Calculated properties

compound	symmetry	case	lab value	method	remark	result
BiSbS₃	-	sheet	-	HSE06@PBE	-	ionization energy 6.7 eV
Ga₃PAs₂	Imm2	-	-	GGA-PBE	-	volumetric mass density 4.754 g/cc; average nearest-neighbor distance 2.421 Å; unit-cell parameter a 4.005 Å; lattice constant b 12.01 Å; c 5.662 Å; avg. NN distance at the Ga site (4 neighbors) 2.453 Å
MgCdW₂O₆	R3	-	-	r²SCAN	-	calculated band gap Eg 0.0 eV
C15 CaPd2	Fd-3m	at 8 GPa	-	r²SCAN	without LO-TO splitting	highest optical phonon frequency at Γ 290 cm-1
rock-salt sodium fluoride	Fm3̄m	under biaxial strain of -2% in the (001) plane	unstrained NaF (NaCl structure, Fm-3m): band gap = 12.0 eV (approximate value)	GGA-PBEsol	-	calculated Eg (direct) 6.563 eV
Ga₅InN₆	P3m1	-	-	GGA-PBEsol	doubtful: it includes the strain energy of another functional's geometry	formation energy per atom -0.6 eV per atom
MnFe3	P-6m2	-	-	r²SCAN	-	electronic DOS in a window of about ±0.2 eV centered on the Fermi energy 1.151 states/eV per atom; avg. Fermi velocity vF 3.266 10⁵ m/s
BiPbGeTaO6	F-43m	-	-	GGA-PBE	-	formation energy per atom -1.4 eV per atom
CuAl₃	P4/mmm	-	-	DFT-LDA	-	electronic DOS in a window of about ±0.2 eV centered on the Fermi energy 0.284 states/eV per atom; avg. Fermi velocity vF 10.56 10⁵ m/s; modulus of rigidity (Hill average) 53.89 GPa; Young's modulus (Voigt–Reuss–Hill average) 137.3 GPa; ΔE relative to C2/m -46.26 meV per atom; Poisson's ratio νH in the Hill approximation 0.274
TaIrO4	Cmmm	on the lattice of TaNbO4	-	GGA-PBE	-	net spin moment 0.0 μ_B/atom
In₂AlAs₃	I4̄m2	-2% uniaxial strain parallel to [110]	-	GGA-PBEsol	without LO-TO splitting	highest optical phonon frequency at Γ 346 cm-1
w-boron nitride	P6₃mc	+1% uniaxial strain parallel to [0001]	-	PBE+D3(BJ)	-	elastic strain energy 1.769 meV per atom; applied uniaxial stress (σ > 0 for tension) 10.07 GPa
GeTiO₄	P312	-	-	r²SCAN	-	me* 1.92 m_e
ZrO2	Pca21	-1.2% biaxial strain in the (100) plane	unstrained ZrO2 (Pca21): volume = 11.28 Å³/atom (diffraction)	PET-OMat-S (machine-learned potential)	-	volume per atom 11 A^3/atom
HfZrGe2O8	Cm	-	-	MACE-MPA-0 (machine-learned potential)	-	modulus of rigidity (Hill average) 55.87 GPa; Young's modulus (Voigt–Reuss–Hill average) 150.0 GPa; Poisson's ratio νH in the Hill approximation 0.342; longitudinal wave velocity of the polycrystalline aggregate 6.268 km s⁻¹; vt (polycrystal) 3.072 km s⁻¹; elastic Debye temperature θD 440.4 K
SnSi₂O₆	C222	-	-	GGA-PBE	-	volume per atom 16 A^3/atom